First-principles data

Q: What does HSE06 give for monoclinic Al5Te6 [C2/m]?
A: The volume is 25.7 Å³ per atom.

Q: What does r2SCAN give for tetragonal NbPt5Pd2 [I4/mmm]?
A: The volume is 15.4 Å³ per atom.

Q: What does r2SCAN give for TiAl3-type Pd3In [I4/mmm] (-1.5% uniaxial strain along [100])?
A: The volume is 16.0 Å³ per atom.

Q: What does SevenNet-l3i5 (machine-learned potential) give for hexagonal Zr3O [P6322] ((0001) in-plane biaxial strain of -1%)?
A: The volume is 18.0 Å³ per atom.
Experiment gives unstrained Zr3O (R-3c) a volume of 17.83 Å³/atom (diffraction).

Task: estimate the PBEsol result for hexagonal TiNi5 [P63/mmc].
Answer: volume 11.3 Å³ per atom

Task: estimate the r2SCAN result for In3BP4 [R-3m] (at 6 GPa).
Answer: volume 17.0 Å³ per atom

Q: What does SevenNet-0+D3(BJ) (machine-learned potential) give for orthorhombic Ga4InAs2Sb3 [Imm2]?
A: The volume is 27.4 Å³ per atom.

Task: estimate the r2SCAN+rVV10 result for hexagonal WMo2Se2Te4 [P-6m2].
Answer: volume 24.8 Å³ per atom

Task: estimate the r2SCAN result for Ag2HfSO6 [Fm-3m] (at 2.5 GPa).
Answer: volume 10.3 Å³ per atom

Q: What does PBEsol give for orthorhombic Ta2SnSe4 [Imm2] ((100) in-plane biaxial strain of +1.2%)?
A: The volume is 23.3 Å³ per atom.

Task: estimate the r2SCAN result for NpRu2Ge2 [I4/mmm].
Answer: volume 17.9 Å³ per atom

Task: estimate the PBEsol result for tetragonal Al4PAsSb2 [I-42m].
Answer: volume 25.2 Å³ per atom

Q: What does PET-OMAD-S (machine-learned potential) give for B19 NbPt?
A: The volume is 15.9 Å³ per atom.

Q: What does PBEsol give for hexagonal La5Zn3 [P63/mcm]?
A: The volume is 28.3 Å³ per atom.

Task: estimate the PBEsol result for cubic Ir3Cd7 [Im-3m] ((111) in-plane biaxial strain of -1%).
Answer: volume 20.3 Å³ per atom

Q: What does HSE06 give for tetragonal Sr4ZnO5 [I4]?
A: The volume is 15.9 Å³ per atom.

Q: What does vdW-DF3-opt1 give for HfNi2Al5 [I4/mmm] (-1.5% biaxial strain in the (001) plane)?
A: The volume is 14.1 Å³ per atom.

Q: What does PBEsol give for tetragonal LaAu2GeSb [P4/nmm]?
A: The volume is 22.5 Å³ per atom.

Task: estimate the r2SCAN result for Sn3Si [Imm2].
Answer: volume 30.9 Å³ per atom

Q: What does r2SCAN give for Nb2NiAl3 [R-3m]?
A: The volume is 14.8 Å³ per atom.

Q: What does BLYP give for Hf2Pt2GaBi [P-4m2]?
A: The volume is 22.5 Å³ per atom.

Q: What does PBEsol give for cubic K2GeF6 [Fm-3m]?
A: The volume is 15.3 Å³ per atom.
In the lab, K2GeF6 (P-3m1) shows a volume of 14.13 Å³/atom (diffraction).

Task: estimate the PBEsol result for Zr4Pd5In [P4/mmm] (+2% uniaxial strain along [110]).
Answer: volume 18.1 Å³ per atom

Task: estimate the r2SCAN result for cadmoselite (CdSe) (+2.4% strain applied along the [1-100] axis).
Answer: volume 29.0 Å³ per atom
Experimentally, unstrained CdSe (P63mc) has a volume of 28.05 Å³/atom (diffraction).